Calculated properties

rMS-RPBEl run on rock-salt uranium monoantimonide(1 1 0) surface, 8.6 Å slab finished: electronic DOS in a window of about ±0.2 eV centered on the Fermi energy = 1.968 states/eV per atom, degree of spin polarisation around E_F = 80.41 %, maximum site-projected spin moment = 2.741 Bohr magnetons
r2SCAN+SOC run on CuGaO2 (Pna21) finished: calculated largest gap near E_F = 0.288 eV, calculated HOMO-LUMO energy gap ΔE_HL = 0.288 eV [experiment: optical gap = 1.47 eV (at an unstated temperature, by diffuse reflectance, on a powder)]
GGA-PBEsol run on MnAgAl2 (No. 123) finished: average volume per atom = 14.3 Å^3/atom
r2SCAN meta-GGA run on Fe9PtNi2 (P4/mmm), Al substituting for Fe (next to 8 Fe), 1 in 18 (remark: doubtful: it includes the strain energy of another functional's geometry) finished: substitution energy = 0.79 eV
mBJ run on Ta2O3 (No. 148) finished: calculated band gap = 0.82 eV
GGA-PBEsol run on Sr2ZnNAs (P21/m), (100) surface, 6.5 Å film finished: ionization potential = 2.22 eV
BEEF-vdW run on Ba2Zn2Al (No. 12), lithium substituting for zinc (Li_Zn) (9-fold site), 1 out of 12 (remark: doubtful: it includes the strain energy of another functional's geometry) finished: substitution energy = 0.40 eV
vdW-DF-cx run on ZrGe5N8 (No. 82), neutral missing germanium atom (v_Ge) (site 2 of 2), 28-site supercell (remark: doubtful: the cell, or its vacuum, may be too small for this result) finished: total spin magnetic moment of the cell = 2 Bohr magnetons, maximum site-projected spin moment = 0.471 Bohr magnetons